First-principles data

Q: What does HSE06 give for monoclinic Rb$_{2}$HfCl$_{2}$I$_{4}$ (space group #12) (under uniaxial strain of +1% in the [100] direction)?
A: The a-axis lattice constant is 13.32 Å, the b-axis lattice constant is 8.253 Å, the length of lattice vector c is 6.829 Å, the theoretical density is 4.191 g/cm^3, the nearest-neighbor distance averaged over all atoms is 2.870 Å and the shortest Cl–neighbor distance in the first coordination shell is 2.428 Å.

Q: What does r2SCAN give for MnGaGe (space group P4/nmm)?
A: The a-axis lattice constant is 4.013 Å, the length of lattice vector c is 5.898 Å, the theoretical density is 6.899 g/cm^3, the nearest-neighbor distance averaged over all atoms is 2.525 Å, the shortest Ga–neighbor distance in the first coordination shell is 2.486 Å and the maximum distance from Ga to its first-shell neighbors is 2.839 Å.
As measured, it has a = 3.963, c = 5.895 Å (Cu2Sb type).

Q: What does r2SCAN give for tetragonal Pt$_{8}$NiPd (space group #83) (+0.8% (001) biaxial strain)?
A: The a-axis lattice constant is 6.221 Å, the length of lattice vector c is 3.861 Å, the theoretical density is 19.18 g/cm^3, the nearest-neighbor distance averaged over all atoms is 2.721 Å, the shortest Pt–neighbor distance in the first coordination shell is 2.709 Å and the maximum distance from Pt to its first-shell neighbors is 2.842 Å.

Q: What does r2SCAN give for orthorhombic MgZn$_{4}$S$_{3}$Te$_{2}$ (space group #44)?
A: The a-axis lattice constant is 4.055 Å, the b-axis lattice constant is 4.085 Å, the length of lattice vector c is 28.58 Å, the theoretical density is 4.471 g/cm^3, the nearest-neighbor distance averaged over all atoms is 2.436 Å and the shortest Te–neighbor distance in the first coordination shell is 2.597 Å.

Q: What does r2SCAN give for YRuPO (space group P4/nmm)?
A: The a-axis lattice constant is 3.964 Å, the length of lattice vector c is 7.937 Å, the theoretical density is 6.311 g/cm^3 and the nearest-neighbor distance averaged over all atoms is 2.278 Å.

Task: estimate the r²SCAN+rVV10 result for trigonal TiSTe (space group #164) (-4.5% (0001) biaxial strain).
Answer: a-axis lattice constant 3.400 Å, length of lattice vector c 12.85 Å, theoretical density 5.359 g/cm^3, nearest-neighbor distance averaged over all atoms 2.571 Å, shortest S–neighbor distance in the first coordination shell 2.422 Å and maximum distance from S to its first-shell neighbors 2.422 Å

Task: estimate the r2SCAN result for TiPt5 (space group Cmmm).
Answer: a-axis lattice constant 3.878 Å, b-axis lattice constant 11.81 Å, length of lattice vector c 3.968 Å, theoretical density 18.70 g/cm^3 and nearest-neighbor distance averaged over all atoms 2.718 Å

Task: estimate the r2SCAN result for GeSiO4 (space group P21/c).
Answer: a-axis lattice constant 5.101 Å, b-axis lattice constant 4.307 Å, length of lattice vector c 5.101 Å, theoretical density 5.348 g/cm^3, nearest-neighbor distance averaged over all atoms 1.782 Å and interaxial angle β in the conventional cell 114.1 degrees

Q: What does r2SCAN give for Ta$_{2}$AlC MAX phase?
A: The a-axis lattice constant is 3.075 Å, the length of lattice vector c is 13.93 Å, the theoretical density is 11.67 g/cm^3, the nearest-neighbor distance averaged over all atoms is 2.344 Å, the shortest Ta–neighbor distance in the first coordination shell is 2.177 Å and the maximum distance from Ta to its first-shell neighbors is 2.177 Å.
Measurements on Ta2AlC (P63/mmc) find a = 3.075, c = 13.83 Å and a density of 11.46 g/cm³.

Q: What does r2SCAN give for tetragonal NbPd (space group #123)?
A: The a-axis lattice constant is 2.799 Å, the length of lattice vector c is 4.109 Å, the theoretical density is 10.28 g/cm^3, the nearest-neighbor distance averaged over all atoms is 2.799 Å and the mean nearest-neighbour (NN) distance of niobium for a coordination number of 12 is 2.835 Å.

Q: What does PBEsol give for tetragonal Ba$_{2}$RuCuN (space group #123)?
A: The a-axis lattice constant is 5.618 Å, the length of lattice vector c is 3.758 Å, the theoretical density is 6.346 g/cm^3 and the nearest-neighbor distance averaged over all atoms is 2.551 Å.

Task: estimate the r2SCAN result for Li2BaSrP2 (space group P-3m1).
Answer: a-axis lattice constant 4.439 Å, length of lattice vector c 8.365 Å, theoretical density 3.499 g/cm^3 and nearest-neighbor distance averaged over all atoms 2.805 Å

Q: What does r2SCAN give for Sr4S3Se (space group Pm-3m)?
A: The a-axis lattice constant is 6.104 Å, the theoretical density is 3.838 g/cm^3 and the nearest-neighbor distance averaged over all atoms is 3.052 Å.

Task: estimate the r2SCAN result for rhombohedral SrPdBi$_{2}$O$_{6}$ (space group #146).
Answer: a-axis lattice constant 5.916 Å, length of lattice vector c 14.80 Å, theoretical density 7.862 g/cm^3 and nearest-neighbor distance averaged over all atoms 2.122 Å

Q: What does r2SCAN give for Si2N2O (space group Cmc21)?
A: The a-axis lattice constant is 8.888 Å, the b-axis lattice constant is 5.501 Å, the length of lattice vector c is 4.856 Å, the theoretical density is 2.803 g/cm^3 and the nearest-neighbor distance averaged over all atoms is 1.663 Å.
Experiment gives it a = 8.872, b = 5.492, c = 4.849 Å (diffraction, on the paper's own axes) and a density of 2.84 g/cm³ (sinoite).

Q: What does r2SCAN give for monoclinic HfMoSn$_{2}$S$_{8}$ (space group #12) (at 2 gigapascals)?
A: The a-axis lattice constant is 12.46 Å, the b-axis lattice constant is 7.290 Å, the length of lattice vector c is 6.993 Å, the theoretical density is 4.816 g/cm^3, the nearest-neighbor distance averaged over all atoms is 2.475 Å and the shortest Hf–neighbor distance in the first coordination shell is 2.534 Å.

Task: estimate the r2SCAN result for trigonal Ca$_{3}$Se$_{2}$Te (space group #164) (at 2 gigapascals).
Answer: a-axis lattice constant 4.248 Å, length of lattice vector c 10.44 Å, theoretical density 4.131 g/cm^3, nearest-neighbor distance averaged over all atoms 2.984 Å, shortest Ca–neighbor distance in the first coordination shell 2.960 Å and maximum distance from Ca to its first-shell neighbors 3.100 Å

Task: estimate the r2SCAN result for rhombohedral CdSnPAs (space group #160).
Answer: a-axis lattice constant 4.255 Å, length of lattice vector c 20.79 Å, theoretical density 5.152 g/cm^3 and nearest-neighbor distance averaged over all atoms 2.534 Å

Task: estimate the HSE06 result for monoclinic Cd$_{2}$Zn$_{3}$O$_{5}$ (space group #8).
Answer: a-axis lattice constant 11.24 Å, b-axis lattice constant 3.348 Å, length of lattice vector c 8.262 Å, theoretical density 6.172 g/cm^3, nearest-neighbor distance averaged over all atoms 2.016 Å and interaxial angle β in the conventional cell 119.9 degrees

Task: estimate the HSE06 result for monoclinic KLi$_{2}$AcAs$_{2}$ (space group #12).
Answer: a-axis lattice constant 7.823 Å, b-axis lattice constant 4.517 Å, length of lattice vector c 8.803 Å, theoretical density 4.590 g/cm^3, nearest-neighbor distance averaged over all atoms 2.855 Å and mean nearest-neighbour (NN) distance of actinium for a coordination number of 12 3.342 Å

Q: What does r2SCAN give for rock-salt ZnO (space group #225)?
A: The a-axis lattice constant is 4.268 Å, the theoretical density is 6.955 g/cm^3, the nearest-neighbor distance averaged over all atoms is 2.134 Å and the mean nearest-neighbour (NN) distance of zinc for a coordination number of 6 is 2.134 Å.
When it is measured, a = 4.28 Å (rock salt, high-pressure allotrope) and the density is 6.91 g/cm³ (rock salt).

Task: estimate the r2SCAN result for tetragonal BaMg$_{2}$Cu$_{2}$ (space group #139) (under uniaxial strain of +1.5% in the [001] direction).
Answer: a-axis lattice constant 4.376 Å, length of lattice vector c 12.37 Å, theoretical density 4.390 g/cm^3, nearest-neighbor distance averaged over all atoms 2.864 Å, shortest Ba–neighbor distance in the first coordination shell 3.369 Å and maximum distance from Ba to its first-shell neighbors 3.787 Å

Task: estimate the PBEsol result for tetragonal MgLa$_{2}$Y (space group #99).
Answer: a-axis lattice constant 3.665 Å, length of lattice vector c 9.141 Å, theoretical density 5.289 g/cm^3 and nearest-neighbor distance averaged over all atoms 3.378 Å

Q: What does r2SCAN give for chalcopyrite MgSiN$_{2}$ (under uniaxial strain of +3% in the [110] direction)?
A: The a-axis lattice constant is 4.667 Å, the length of lattice vector c is 7.796 Å, the theoretical density is 3.146 g/cm^3, the nearest-neighbor distance averaged over all atoms is 1.838 Å, the shortest Si–neighbor distance in the first coordination shell is 1.750 Å and the maximum distance from Si to its first-shell neighbors is 1.755 Å.
In the lab, unstrained MgSiN2 (Pna21) shows a density of 3.12 g/cm³ (X-ray density, X-ray powder diffraction).

Q: What does r2SCAN give for cubic HgTe (space group #216) (under uniaxial strain of +3% in the [111] direction)?
A: The a-axis lattice constant is 6.610 Å, the theoretical density is 7.556 g/cm^3, the nearest-neighbor distance averaged over all atoms is 2.859 Å, the shortest Hg–neighbor distance in the first coordination shell is 2.859 Å, the maximum distance from Hg to its first-shell neighbors is 2.875 Å and the average Poisson strain is -0.824 %.
Experiment gives unstrained HgTe (F-43m) a = 6.43 Å (300 K). Experiment gives unstrained HgTe (zincblende, F-43m) a density of 8.21 g/cm³.

Task: estimate the r²SCAN+D3(BJ) result for monoclinic ZrPtSe$_{2}$Te$_{2}$ (space group #8).
Answer: a-axis lattice constant 6.701 Å, b-axis lattice constant 3.872 Å, length of lattice vector c 11.88 Å, theoretical density 7.535 g/cm^3, nearest-neighbor distance averaged over all atoms 2.676 Å and mean nearest-neighbour (NN) distance of zirconium for a coordination number of 6 2.796 Å

Task: estimate the r2SCAN result for orthorhombic BiGaO$_{3}$ (space group #54).
Answer: a-axis lattice constant 5.432 Å, b-axis lattice constant 5.141 Å, length of lattice vector c 9.968 Å, theoretical density 7.796 g/cm^3 and nearest-neighbor distance averaged over all atoms 1.917 Å
In the lab, it shows a = 5.416, b = 5.133, c = 9.937 Å (time-of-flight neutron powder diffraction, on the paper's own axes).

Q: What does r2SCAN give for cubic Si$_{4}$C$_{3}$Ge (space group #215) (at 8 gigapascals)?
A: The a-axis lattice constant is 4.591 Å, the theoretical density is 3.792 g/cm^3, the nearest-neighbor distance averaged over all atoms is 1.964 Å, the shortest C–neighbor distance in the first coordination shell is 1.935 Å, the maximum distance from C to its first-shell neighbors is 1.935 Å and the volumetric change is -4.351 %.

Task: estimate the r2SCAN result for Ag3Al5 (space group P2/m).
Answer: a-axis lattice constant 6.680 Å, b-axis lattice constant 2.986 Å, length of lattice vector c 6.915 Å, theoretical density 5.804 g/cm^3, nearest-neighbor distance averaged over all atoms 2.734 Å and interaxial angle β in the conventional cell 108.0 degrees

Q: What does r²SCAN+D3(BJ) give for tetragonal La$_{2}$O$_{2}$BrI (space group #99)?
A: The a-axis lattice constant is 4.131 Å, the length of lattice vector c is 8.422 Å, the theoretical density is 5.968 g/cm^3, the nearest-neighbor distance averaged over all atoms is 2.716 Å and the mean nearest-neighbour (NN) distance of lanthanum for a coordination number of 4 is 2.388 Å.

Q: What does r2SCAN give for tetragonal TaCuGe$_{2}$ (space group #129)?
A: The a-axis lattice constant is 3.671 Å, the length of lattice vector c is 8.940 Å, the theoretical density is 10.74 g/cm^3 and the nearest-neighbor distance averaged over all atoms is 2.560 Å.

Task: estimate the HSE06 result for HgZn5S4Te2 (space group R3).
Answer: a-axis lattice constant 7.025 Å, length of lattice vector c 20.00 Å, theoretical density 5.310 g/cm^3, nearest-neighbor distance averaged over all atoms 2.417 Å, shortest Zn–neighbor distance in the first coordination shell 2.332 Å and maximum distance from Zn to its first-shell neighbors 2.665 Å